B1 PbS by rVV10 -> theoretical band gap Eg 0.44 eV [experimental value: band gap = 0.4 eV (galena)]
ScAlN₂ (P3m1), neutral vacancy on the Sc sublattice, 36-atom cell, from the pure elements by PBE -> E_f 9.62 eV
InGaS₃ (Cm), (010) slab, 3.8 Å film by HSE06@PBE -> CBM depth below vacuum 4.27 eV
Ge₂SbAuTe₅ (P3m1), (11-20) slab, 6.3 Å film by PBE (remark: doubtful) -> density of states within about 0.2 eV of the Fermi energy 0.254 states/eV per atom
TiW₂ (P-3m1), (0001) slab, 8.2 Å film by EAM (force field) -> surface energy 2.79 J m-2
CoPd (P-6m2), (11-20) surface, 9.3 Å film by PBEsol -> surface energy 2.09 J m-2
In4Te2SeS (P3m1), Br substituting for S, 1 in 4 by PBE+D3(BJ) -> substitution energy 0.36 eV
CdHgZn2S4 (Cm), (010) surface, 5.9 Å film by PBE -> E_vac − E_VBM 5.84 eV
MnBi (P6₃/mmc) by WC -> cell volume per atom 22.5 Å^3/atom [experimental value: volume = 24.50 Å³/atom (diffraction)]
InGaSe₂ (R3m), two-dimensional structure, 1 layer by r2SCAN+D3(BJ) (remark: doubtful) -> CBM depth below vacuum 4.33 eV
KLaHf₂O₆ (Imm2), (100) slab, 11.7 Å film by PBE -> avg. NN distance rNN 2.136 angstrom, height difference between the highest and lowest nuclei in the film 10.71 angstrom, minimum interatomic distance 1.946 angstrom
PdAl2, (111) film, about 14 Å thick, with Cd for the outermost Al by PBE -> work function 3.72 eV